With PET-OMat-S (machine-learned potential), we obtain for Nb$_{2}$Ru$_{3}$Co$_{3}$ in P$\bar{4}$m2, No. 115 a V/N of 13.6 A^3/atom.
With GGA-PBEsol, we obtain for CSi$_{7}$ in R3, No. 146 ([11$\bar{2}$0] axis strained uniaxially by -1%) a unit cell dimension c of 5.641 Å, a ρ$_{calc}$ of 2.798 g cm⁻³, an average nearest-neighbor distance of 2.075 Å, a shortest Si nearest-neighbour distance of 1.903 Å, a longest Si–neighbour distance in the first coordination sphere of 2.359 Å and an average strain perpendicular to the loading direction of 0.237 %.
With rSCAN, we obtain for ScTiN$_{2}$ in P4/mmm, No. 123 (under 5 GPa) an average DOS within approximately ±0.2 eV of the Fermi level of 0.272 states/eV per atom and a mean Fermi velocity ⟨v$_{F}$⟩ of 6.893 10⁵ m/s.
With GGA-PBEsol, we obtain for a 2D slab of AgPb$_{4}$O$_{4}$Cl an electron affinity of 2.84 eV.
Calculations on TiMoN$_{2}$ in P6$_{3}$/mmc, No. 194 (under biaxial strain of +2% in the (0001) plane, other dimensions fixed) with GGA-PBEsol yield a calculated band gap of 0.00 eV.
Calculations on Cu$_{2}$MgHfO$_{4}$ in P$\bar{3}$m1, No. 164 with GGA-PBEsol yield a V/N of 12.7 A^3/atom.
With LDA, we obtain for TlInSe3 in R3m (remark: doubtful) an average DOS within approximately ±0.2 eV of the Fermi level of 0.215 states/eV per atom.
With GGA-PBEsol, we obtain for ZnSiCS in P3m1 a θ$_{D}$ from the mean sound velocity of 625.4 K.
Calculations on Si$_{2}$CGe in P3m1, No. 156 ((10$\bar{1}$0) in-plane biaxial strain of -1%) with LDA yield a V/N of 14.5 A^3/atom.
Calculations on CaPbTi2O6 in P4/mmm with TPSS yield a calculated band gap of 1.55 eV.
Calculations on HfMoTi2O8 in C2/m with MACE-MPA-0 (machine-learned potential) (remark: without LO-TO splitting) yield a highest Γ-point phonon frequency of 734 cm^-1.
With RPBE, we obtain for TiCu in P$\bar{6}$m2, No. 187 (under 7.5 GPa) a V/N of 14.1 A^3/atom. In the lab, TiCu (P4/mmm) at ambient pressure shows a volume of 14.08 Å³/atom (diffraction).
Calculations on MnPS$_{3}$ in C2/m, No. 12 ([010] axis strained uniaxially by +0.75%) with r2SCAN+rVV10 yield a unit-cell parameter a of 6.011 Å, a length of lattice vector b of 10.52 Å, a unit cell dimension c of 6.759 Å, a ρ$_{calc}$ of 2.959 g cm⁻³, an average nearest-neighbor distance of 2.141 Å and a shortest S nearest-neighbour distance of 2.025 Å. In experiments on MnPS3 (monoclinic layered, C2/m), a = 6.078, b = 10.533, c = 6.789 Å (single crystal, single-crystal XRD, on the paper's own axes).
Calculations on RbSrLaMoO$_{6}$ in F$\bar{4}$3m, No. 216 with LDA yield a calculated band gap of 1.94 eV.
With GGA-PBE, we obtain for AuGaAsCl in I212121 a compression modulus of 30 GPa.
With mBJ, we obtain for 15R-ZnS in R3m, No. 160 a calculated band gap of 3.84 eV. Experimentally, ZnS (phase not stated) has a band gap of 3.6 eV (300 K).